Simulation summary

At the PBE level, rhombohedral Zr₂CN (R-3m) shows a formation energy of -1.4 eV/atom.
At the PBEsol level, SrCu2O3 (Cmmm) shows a formation energy of -1.4 eV/atom.
According to PBEsol, AlTaO4 (C2/m) has a formation energy of -3.0 eV/atom.
At the PBE level, orthorhombic ZrTa₂C₃ (Pmmn) shows a formation energy of -0.8 eV/atom.
At the PBE level, trigonal Ba₂SrZr₂SnO₉ (P3m1) shows a formation energy of -2.9 eV/atom.
According to LDA, monoclinic CdHg₃SeSTe₂ (Cm) has a formation energy of -0.2 eV/atom.
At the PBE+D3(BJ) level, monoclinic NbWS₄ (Cm) shows a formation energy of -1.1 eV/atom.
According to MACE-MPA-0 (machine-learned potential), orthorhombic Ga₂AlNAs₂ (Imm2) (remark: doubtful: it relaxed to a cell whose proportions differ from the given one's by over 8%) has a formation energy of -0.3 eV/atom.
At the LDA level, rhombohedral dibarium nitride (Ba₂N) (R-3m) shows a formation energy of -0.9 eV/atom.
At the PBEsol level, tetragonal Ba₄BiSb (I4mm) shows a formation energy of -0.8 eV/atom.
According to MACE-MPA-0 (machine-learned potential), orthorhombic Ta₂NbGe₆ (C222) has a formation energy of -0.3 eV/atom.
According to PBE, triclinic In₂ScGaAl₄O₁₂ (P1) (remark: doubtful: it includes the strain energy of another functional's geometry) has a formation energy of -2.5 eV/atom.
According to SevenNet-l3i5 (machine-learned potential), orthorhombic Zn₄SeO₃ (Amm2) has a formation energy of -1.1 eV/atom.
According to TPSS, 1T-tin diselenide (remark: doubtful: it includes the strain energy of another functional's geometry) has a formation energy of -0.4 eV/atom. Measurements on it find a formation enthalpy of -120 kJ/mol (298 K, thermochemical tables).
At the PET-OMAD-S (machine-learned potential) level, alpha-sodium disulfide shows a formation energy of -0.8 eV/atom. As measured, NaS (P-62m) has a formation enthalpy of -94.9 kcal/mol for Na2S2 (298 K).
According to r2SCAN+D3(BJ), Sb3GaSe2S2Te2 (Cm) has a formation energy of -0.3 eV/atom.
According to LDA, monoclinic Mn₅Pt₃Ni₄ (Pm) (remark: not the ground state; doubtful: it includes the strain energy of another functional's geometry) has a formation energy of 0.0 eV/atom.
According to TPSS, monoclinic Ge₄Bi₃SbSe₁₀ (Pm) (remark: doubtful: it includes the strain energy of another functional's geometry) has a formation energy of -0.3 eV/atom.
At the PET-OMat-S (machine-learned potential) level, InAlAsSb (P2221) shows a formation energy of -0.2 eV/atom.
At the PBEsol level, cubic MnCoFe₄O₈ (F-43m) (remark: doubtful: it includes the strain energy of another functional's geometry) shows a formation energy of -1.2 eV/atom.
At the PBE level, orthorhombic Mo₂TaNbO₈ (Cmm2) shows a formation energy of -2.2 eV/atom.
According to MACE-MPA-0 (machine-learned potential), orthorhombic Sc₂HfZrCo₄In₂ (Amm2) has a formation energy of -0.3 eV/atom.
At the PBE level, orthorhombic ZrTi₂Ta₂N₅ (Immm) shows a formation energy of -1.4 eV/atom.
At the PET-OMAD-S (machine-learned potential) level, C49 zirconium disilicide shows a formation energy of -0.8 eV/atom. Experimentally, it has a formation enthalpy of -162 kJ/mol, or -0.559 eV/atom.